Simulation summary

When orthorhombic Sc₂SnO (Pnma) is calculated with r2SCAN+rVV10, the volume is 19 Å³/atom.

When D022 NbAl₃ is calculated with DFT-r2SCAN, the volume is 16 Å³/atom.

When cubic Hf₃Al₂N (P4₁32) is calculated with DFT-r2SCAN, the volume is 16 Å³/atom.

When Cd5In2Te8 (I-4m2) is calculated with r2SCAN+rVV10, the volume is 35 Å³/atom.

When orthorhombic Na₂GeO₃ (Cmc2₁) is calculated with r2SCAN+rVV10, the volume is 14 Å³/atom. Measurements on it find a volume of 13.78 Å³/atom (diffraction).

We ran r2SCAN+rVV10 on trigonal BiIn₃Te₂ (P3m1) and found that its volume is 37 Å³/atom.

We ran r2SCAN+rVV10 on hexagonal MnNb₃Se₈ (P6̄m2) and found that its volume is 22 Å³/atom.

When monoclinic Cu₂₄NbP₇Se₁₆S₁₆ (Cm) is calculated with r2SCANh, the volume is 19 Å³/atom.

We ran DFT-r2SCAN on tetragonal GaIr₂O₆ (P4̄2₁m) and found that its volume is 10 Å³/atom.

When AlSb is calculated with HSE06+D3, the volume is 28 Å³/atom. As measured, it has a volume of 28.86 Å³/atom (diffraction).

When orthorhombic Y₄Sb₃Se (Cmmm) is calculated with DFT-PBEsol, the volume is 27 Å³/atom.

When La4AuGe3 (Pmm2) is calculated with DFT-r2SCAN, the volume is 28 Å³/atom.

We ran DFT-r2SCAN on Sc8MgC5 (C2/m) and found that its volume is 17 Å³/atom.

When monoclinic Na₄Ti₅O₁₂ (C2/m) is calculated with DFT-r2SCAN, the volume is 12 Å³/atom. When Na4Ti5O12 (P3) is measured, the volume is 11.15 Å³/atom (295 K, diffraction).

We ran r2SCAN+rVV10 on orthorhombic Li₄BaMg₂ (Cmmm) and found that its volume is 29 Å³/atom.

When orthorhombic La₂Ir₂Cu (Immm) is calculated with DFT-r2SCAN, the volume is 21 Å³/atom.